{"compound": "CuPt-ordered GaAlAs2", "space_group": "R3m, No. 160", "system": "biaxial ε∥ = +2%, (0001) plane", "method": "PET-MAD-S 1.6 (machine-learned potential)", "volume [Å^3/atom]": 23.6}
{"compound": "SnGe2N4", "space_group": "Pm, No. 6", "system": "uniaxial strain ε = -0.75% along [100]", "method": "GGA-PBE", "E_strain [meV per atom]": 0.363, "tension-positive uniaxial stress [GPa]": -0.968}
{"compound": "Cd2Zn6SeS5Te2", "space_group": "Cmm2, No. 35", "system": "biaxial ε∥ = +1%, (001) plane", "method": "HSE06@PBE", "calculated smallest valence-to-conduction band gap at the same k-point [eV]": 1.712}
{"compound": "wurtzite indium monoarsenide", "system": "ε_biax = +2% in the (0001) plane, all other strains zero", "method": "GGA-PBE", "lowest ω_opt(Γ) (< 0 if imaginary) [1/cm]": 42.56}
{"compound": "GeSi7", "space_group": "R3m, No. 160", "system": "ε_biax = +1.6% in the (0001) plane, all other strains zero", "method": "PET-OMat-S (machine-learned potential)", "E_strain [meV per atom]": 6.917, "half-trace of the in-plane stress tensor (compression negative) [GPa]": 3.204}
{"compound": "Ga2PAs", "space_group": "Cmm2, No. 35", "system": "uniaxial strain ε = -3% along [100]", "method": "PET-MAD-S 1.6+D3(BJ) (machine-learned potential)", "volume [Å^3/atom]": 20.8}
{"compound": "Sc2In2AlBN6", "space_group": "Cm, No. 8", "method": "PET-OMat-S (machine-learned potential)", "volume [Å^3/atom]": 12.4}
{"compound": "Ni3PdIn2", "space_group": "I4mm, No. 107", "method": "GGA-PBE", "remark": "doubtful: it includes the strain energy of another functional's geometry", "formation enthalpy [eV/atom]": -0.10}
{"compound": "manganese monotelluride (MnTe)", "space_group": "P6_3/mmc, No. 194", "method": "WC", "net magnetization [Bohr magnetons per atom]": 0.99}
{"compound": "β′-AgZn", "system": "biaxial ε∥ = +2%, (001) plane", "method": "MS2", "N(E) within ~0.2 eV of EF [states/eV per atom]": 0.245, "average Fermi velocity [10⁵ m/s]": 14.08}
{"compound": "SnGeS4", "space_group": "P-3m1, No. 164", "method": "rev-vdW-DF2", "calculated smallest valence-to-conduction band gap at the same k-point [eV]": 1.022}
{"compound": "InGaScAlO6", "space_group": "R3, No. 146", "system": "uniaxial strain ε = -1.5% along [0001]", "method": "GGA-PBE", "mean lateral strain ε_lat [%]": 0.355}
{"compound": "LiCuS", "space_group": "F-43m, No. 216", "system": "pressurized to 12 GPa", "experiment": "LiCuS (phase not stated): optical gap = 2.0 eV (indirect transition assumed, sputtered film, optical transmission and reflection)", "method": "HSE", "calculated bandgap energy [eV]": 2.82}
{"compound": "BaCaTi2O6", "space_group": "Pmm2, No. 25", "method": "GGA-PBE", "remark": "without LO-TO splitting", "top zone-centre optical mode [1/cm]": 711}
{"compound": "AgCrF3", "space_group": "I4/mcm", "system": "spins alternating (101) planes", "method": "LDA", "N(E) within ~0.2 eV of EF [states/eV per atom]": 0.318, "spin polarization near EF [%]": -66.89, "max. atomic spin moment ms [Bohr magnetons]": 3.736, "E − E(FM start) [meV per Cr atom]": 167.1}
{"compound": "SnGe3O8", "space_group": "Cmmm, No. 65", "system": "uniaxial strain ε = -3% along [001]", "method": "GGA-PBEsol", "average electron effective mass [m_0]": 0.19}
{"compound": "ScInN2", "space_group": "P3m1, No. 156", "method": "r²SCAN", "calculated bandgap energy [eV]": 1.83}
{"compound": "Cd4HgTe5", "space_group": "Imm2, No. 44", "system": "+1.5% strain along [100], no Poisson relaxation", "method": "LDA", "average electron effective mass [m_0]": 0.03}
{"compound": "Al3Sn", "space_group": "I4/mmm", "method": "r²SCAN", "remark": "doubtful: it relaxed to a cell whose proportions differ from the given one's by over 8%", "lowest ω_opt(Γ) (< 0 if imaginary) [1/cm]": 81.88}
{"compound": "MgPb2Zn3S6", "space_group": "P4/mmm", "system": "on the lattice of MgPb2Sn3S6", "method": "GGA-PBE", "remark": "doubtful", "N(E) within ~0.4 eV of EF [states/eV per atom]": 0.192}
{"compound": "α-cristobalite GeO2", "space_group": "P41212", "system": "+2.4% biaxial strain in the (001) plane", "experiment": "unstrained GeO2 (rutile, P42/mnm): band gap = 4.68 eV (10 K, optical absorption)", "method": "PBE+D3(BJ)", "calculated smallest valence-to-conduction band gap at the same k-point [eV]": 3.094}
{"compound": "Si3Ge3N8", "space_group": "Pm, No. 6", "system": "biaxial ε∥ = +1%, (001) plane", "method": "GGA-PBE", "remark": "doubtful", "E_strain [meV per atom]": 2.667}
{"compound": "SnPb5C4Ge2", "space_group": "P3m1", "method": "GGA-PBE", "N(E) within ~0.4 eV of EF [states/eV per atom]": 0.268}
{"compound": "LiSn2C4", "space_group": "Amm2, No. 38", "method": "r2SCAN+rVV10", "remark": "doubtful: it includes the strain energy of another functional's geometry", "formation enthalpy [eV/atom]": 0.73}